We ran MACE-MPA-0 (machine-learned potential) on intermetallic RhCoHgAl [F-43m, no. 216] and found that its bulk modulus is 168 GPa.
When titanium vanadium fluoride (TiVF6) [I4/mmm, no. 139] (in the unit cell of ZrVF6) is calculated with r²SCAN, the largest spin moment on one atom is 2.557 μB.
We ran r²SCAN on Mg3Zn2S2Te3 [Imm2] (remark: doubtful) and found that its hole mass (harmonic mean over directions) is 0.489 m_e.
We ran GGA-PBEsol on indium bismuth sulfide (In2BiS4) [Imma, no. 74] (+4.5% [010] uniaxial strain) (remark: doubtful: the average over energy may be far from the value at the Fermi level itself, and can even change the other way) and found that its density of states within about 0.4 eV of the Fermi level is 0.260 states/eV per atom.
When Na3Tl3Ga2N6 [P-6] (on the lattice of Na3In3Ga2N6) is calculated with r²SCAN, the mean distance to the nearest neighbour is 2.027 Å and the mean distance from the Tl site to its 4 nearest neighbours is 2.292 Å.
We ran SCAN+rVV10 on ordered Sn0.1Ge0.1Si0.8 [Imm2, no. 44] and found that its hole mass (harmonic mean over directions) is 0.204 m_e.
When strontium gold bismuth oxide (Sr2AuBiO6) [C2/m, no. 12] is calculated with GGA-PBEsol, the static dielectric constant is 17.
We ran GGA-PBEsol on CNAS (Ca3Al3Si2NbO14) and found that its static dielectric constant is 18. In the lab, it shows a static permittivity of 13.28 (single crystal, in the basal plane, resonance method).
When ordered Si0.25Ge0.75 [P-4m2, no. 115] is calculated with GFN1-xTB (tight binding) (remark: without LO-TO splitting), the highest zone-center phonon frequency is 318 cm-1.
We ran r²SCAN on HfZrTiRuN4 [P2/m, no. 10] and found that its density of states within about 0.2 eV of the Fermi level is 0.644 states/eV per atom.
When niobium tin selenide (NbSnSe4) [C2/m, no. 12] is calculated with rev-vdW-DF2, the volume is 24 Å³/atom.
When InSiGe2C3N [Pm, no. 6] (in the unit cell of GaSiGe2C3N) is calculated with LDA, the hole mass (harmonic mean over directions) is 0.615 m_e.
When KVHFBr2 [Pmmm, no. 47] (in the unit cell of KVHFCl2) is calculated with HSE06, the largest spin moment on one atom is 1.896 μB.
When AlInTeS5 [P1, no. 1] is calculated with r²SCAN, the mean electron effective mass is 0.83 m_e.
We ran TASK on tungsten gallium carbide (W3GaC2) [P63/mmc, no. 194] (under biaxial strain of -2.4% in the (0001) plane) and found that its density of states within about 0.4 eV of the Fermi level is 0.599 states/eV per atom.
When magnesium scandium molybdenum oxide (Mg2ScMoO6) [C2/m, no. 12] is calculated with MACE-MPA-0 (machine-learned potential), the bulk modulus is 157 GPa.
We ran r²SCAN on MoIr5Si4 [P4/mmm] and found that its volume is 13 Å³/atom.
When ordered MnTe0.375Se0.625 [Cm, no. 8] (in the unit cell of Zn8Te3Se5) is calculated with SOGGA, the density of states within about 0.4 eV of the Fermi level is 0.927 states/eV per atom, the spin polarisation near the Fermi level is -9.59 % and the largest spin moment on one atom is 4.123 μB.
When Y4S3O4 [Amm2, no. 38] is calculated with r²SCAN, the mean electron effective mass is 0.37 m_e.
When barium thallium niobium oxide (Ba2TlNbO6) [I4/m, no. 87] is calculated with GGA-PBEsol, the volume is 15 Å³/atom.
When As2SO2 [C2, no. 5] (under biaxial strain of +4.5% in the (001) plane) is calculated with HSE06+D3, the lattice constant a is 10.45 Å, the lattice constant b is 4.665 Å, the lattice constant c is 5.049 Å, the density is 3.244 g/cm³, the mean distance to the nearest neighbour is 1.894 Å and the shortest distance from O to its first shell of neighbours is 1.797 Å.
When intermetallic La2CuSn6 [Amm2, no. 38] (under biaxial strain of +2% in the (001) plane) is calculated with vdW-DF-C09, the density of states within about 0.2 eV of the Fermi level is 0.307 states/eV per atom.
When intermetallic Ca2NiGa3Al4 [P-4m2, no. 115] is calculated with r²SCAN+rVV10, the formation energy is -0.4 eV/atom.
We ran MACE-MPA-0 (machine-learned potential) on zirconium nickel germanide (ZrNiGe) [P4/nmm, no. 129] and found that its shear modulus (Hill average) is 75.20 GPa, its Young's modulus (Hill average) is 192.7 GPa, its elastic constant C11 is 223.6 GPa, its elastic constant C12 is 98.09 GPa, its elastic constant C13 is 116.2 GPa and its elastic constant C33 is 213.6 GPa.
When calcium chromium fluoride (CaCrF6) [R-3, no. 148] is calculated with GGA-PBEsol, the volume is 15 Å³/atom. Experiment gives it a volume of 14.54 Å³/atom (diffraction).
We ran r²SCAN on cesium mercury gallium fluoride (CsHgGaF6) [P312, no. 149] and found that its volume is 20 Å³/atom.
We ran MACE-MPA-0 (machine-learned potential) on AlB4P5 [Imm2, no. 44] and found that its shear modulus (Hill average) is 61.24 GPa, its Young's modulus (Hill average) is 154.3 GPa, its Poisson's ratio (Hill average) is 0.260, its Vickers hardness (empirical estimate) is 9.247 GPa, its longitudinal speed of sound in a polycrystal is 8.090 km/s and its transverse speed of sound in a polycrystal is 4.609 km/s.
We ran GGA-PBEsol on CoMoAs2 [P63/mmc] and found that its bulk modulus is 194 GPa.
We ran rVV10 on tungsten vanadium tin sulfide (WV2SnS8) [P2/m, no. 10] and found that its net magnetic moment is 0.2 μB/atom.
We ran r²SCAN on HgPbMn2Te4 [C2/m] (on the lattice of HgPbZn2Te4) and found that its density of states within about 0.2 eV of the Fermi level is 0.401 states/eV per atom, its spin polarisation near the Fermi level is 39.73 % and its largest spin moment on one atom is 4.271 μB.
We ran rev-vdW-DF2 on iridium selenide (IrSe2) [R-3m, no. 166] (remark: doubtful: the average over energy may be far from the value at the Fermi level itself, and can even change the other way) and found that its density of states within about 0.2 eV of the Fermi level is 0.932 states/eV per atom.
We ran PET-OMAD-S (machine-learned potential) on Ti2S3 [R-3] (+1.5% uniaxial strain along [11-20]) and found that its energy relative to the unstrained cell is 1.321 meV/atom and its uniaxial stress, positive in tension is 1.692 GPa.